AsI₃ (R-3, No. 148), at 2 GPa by r2SCAN+D3(BJ) (remark: doubtful) => CBM effective mass 0.44 m₀
ScBiAl₂O₆ (R32, No. 155) by GGA-PBE => formation energy -2.55 eV per atom
spinel MgSc₂S₄, Fd-3m symmetry before optimization by r²SCAN => mass density 2.656 g/cm³, avg. NN distance r_NN 2.488 angstrom, length of lattice vector a 10.66 angstrom, minimum pair distance r_min around Sc sites 2.588 angstrom [measured: a = 10.627 Å (diffraction)]
Be₂RuPt (P4/mmm, No. 123), at 6 GPa by GGA-PBEsol => theoretical band gap E_g 0.00 eV
CoFe2V2O8 (Cmce) by PBE+U => formation energy -1.99 eV per atom
Cd₃Zn₃S₅Se (Pmm2, No. 25) by RPBE => theoretical band gap E_g 0.00 eV
SiGe9 (Imm2) by r²SCAN (remark: doubtful) => CBM effective mass 0.13 m₀
Zn₃Sb₂ (Pn-3m, No. 224) by LDA => atomic volume 23.2 Å3/atom